| compound | symmetry | system | measured | functional | result |
|---|---|---|---|---|---|
| trigonal LaLuO3 (lanthanum lutetium oxide) | P3m1, no. 156 | +0.75% biaxial strain parallel to (0001) | - | MACE-MPA-0 (machine-learned potential) | volume 15 Å3/atom |
| Zr2Mo2InTe8 | Imm2 | +0.5% biaxial strain in the (001) plane | - | MACE-MPA-0 (machine-learned potential) | volume 29 Å3/atom |
| orthorhombic ordered Sn0.5Ge0.5S | Pmn2_1, no. 31 | - | - | PBE | electron effective mass 0.36 mₑ |
| trigonal PtPbCSn | P3m1, no. 156 | - | - | MACE-MPA-0 (machine-learned potential) | polycrystalline shear modulus in the Voigt-Reuss-Hill approximation 16.69 GPa; VRH-averaged elastic modulus E 46.06 GPa; C11 85.91 GPa; C12 43.79 GPa; C13 44.21 GPa; C33 155.4 GPa |
| orthorhombic Sn (tin) | Imma, no. 74 | -3% biaxial strain parallel to (001) | unstrained Sn (I41/amd): volume 27.05 Å³/atom (diffraction) | LDA | volume 25 Å3/atom |
| cubic Li2AuGa | F-43m, no. 216 | - | - | PBE | mean density of states in a window of roughly ±0.2 eV centred on EF 0.304 states/eV per atom; average electron speed at the Fermi level 10.19 10⁵ m/s; isotropically averaged Drude plasma energy 7.487 eV; product of resistivity and electron mean free path, averaged over directions 9.259 10⁻¹⁶ Ω m² |
| tetragonal BaTi2HfO6 | P4/mmm, no. 123 | pressurized to 4 GPa | - | PBEsol | volume 11 Å3/atom |
| monoclinic ordered BiSbS1.5Te1.5 | Cm, no. 8 | +2% biaxial strain parallel to (010) | - | PBE+D3(BJ) | electron effective mass 0.18 mₑ |